Calculated properties

C14H16Cu2N8S4 (space group P-1)
functional: rVV10
volume: 11 Å³ per atom
lab value: volume = 11.05 Å³/atom (100 K, diffraction)

Ta4Ru5Ag (space group C2/m)
functional: PET-MAD-S 1.6 (machine-learned potential)
volume: 16 Å³ per atom

Sb3AsS3 (space group R-3m), (0001) plane strained biaxially by -1.5%
functional: rev-vdW-DF2
volume: 25 Å³ per atom

Lu3CuO6 (space group P-1), uniaxial strain ε = -3% along [010]
functional: MACE-MPA-0 (machine-learned potential)
volume: 12 Å³ per atom

normal spinel magnesium orthotitanate (space group Fd-3m)
functional: GGA-PBEsol
volume: 10 Å³ per atom

Ta7W5 (space group Cmmm)
functional: PET-OMat-S (machine-learned potential)
volume: 17 Å³ per atom

Ag2GeS3 (space group Cmc21)
functional: GGA-PBEsol
volume: 22 Å³ per atom
lab value: volume = 22.06 Å³/atom (diffraction)

4H-zinc sulfide (space group P63mc)
functional: SevenNet-l3i5 (machine-learned potential)
volume: 20 Å³ per atom
lab value: volume = 19.81 Å³/atom (4-layer polytype, diffraction)

face-centered cubic rhodium, (110) plane strained biaxially by -2%
functional: GFN1-xTB (tight binding)
volume: 14 Å³ per atom
lab value: unstrained Rh (Fm-3m): volume = 13.75 Å³/atom (diffraction)

CoPdNi3 (space group Imm2)
functional: MACE-MPA-0 (machine-learned potential)
volume: 12 Å³ per atom

BeGa2Te4 (space group I-4), (001) plane strained biaxially by +1%
functional: HSE
volume: 29 Å³ per atom

ordered Cd2Ge0.5Si0.5O4 (space group P2/m), (010) plane strained biaxially by +1.6%
functional: HSE
volume: 11 Å³ per atom

ScRu2GeSi (space group I4mm)
functional: SevenNet-0 (machine-learned potential)
volume: 17 Å³ per atom

C4H9Cl2F3O3PSeSb (space group P21/c)
functional: r2SCAN+D3(BJ)
volume: 14 Å³ per atom

HfV2C2 (space group C2/m), Immm order
functional: GGA-PBEsol
volume: 12 Å³ per atom

Sr2ZrPbO6 (space group I4/m)
functional: r²SCAN
volume: 14 Å³ per atom

Ba2GaTaO6 (space group Fm-3m)
functional: HSE
volume: 13 Å³ per atom

C4H8N2O4 (space group C2/m)
functional: HSE06+D3
volume: 9 Å³ per atom
lab value: volume = 9.35 Å³/atom (diffraction)

CsUAuTe3 (space group Cmcm)
functional: GGA-PBEsol
volume: 34 Å³ per atom

NiInGaTe4 (space group I-4)
functional: MACE-MPA-0 (machine-learned potential)
volume: 31 Å³ per atom

monoclinic barium bismuthate (space group C2/m), uniaxial strain ε = -3% along [001]
functional: HSE
volume: 16 Å³ per atom
lab value: unstrained BaBiO3 (C2/m): volume = 16.35 Å³/atom (diffraction)

K2SrPbI6 (space group Fm-3m)
functional: PET-OMAD-S (machine-learned potential)
volume: 50 Å³ per atom

GeSiC3 (space group Imm2), at 7.5 GPa
functional: PET-OMat-S (machine-learned potential)
volume: 10 Å³ per atom

NaBaZrNbO6 (space group F-43m)
functional: MACE-MPA-0 (machine-learned potential)
volume: 14 Å³ per atom

Ba2Bi2O5 (space group P21/c), P = 3 GPa
functional: SevenNet-l3i5 (machine-learned potential)
volume: 19 Å³ per atom

FeV2S6 (space group C2/m), +2% uniaxial strain along [010]
functional: rev-vdW-DF2
volume: 17 Å³ per atom

Eu3Mg4Y (space group P4/mmm)
functional: SevenNet-l3i5 (machine-learned potential)
volume: 31 Å³ per atom

HfTiCoIn (space group P4mm), uniaxial strain ε = -1% along [110]
functional: GGA-PBEsol
volume: 17 Å³ per atom

Sr2OTe (space group P4/nmm)
functional: r²SCAN
volume: 27 Å³ per atom

CaLaIrPt (space group Amm2)
functional: PET-OMat-S (machine-learned potential)
volume: 24 Å³ per atom

ZnSnAs2 (space group Cm)
functional: r²SCAN
volume: 25 Å³ per atom
lab value: ZnSnAs2 (I-42d): volume = 25.04 Å³/atom (diffraction)

HoFe3B2 (space group P6/mmm)
functional: MACE-MPA-0 (machine-learned potential)
volume: 11 Å³ per atom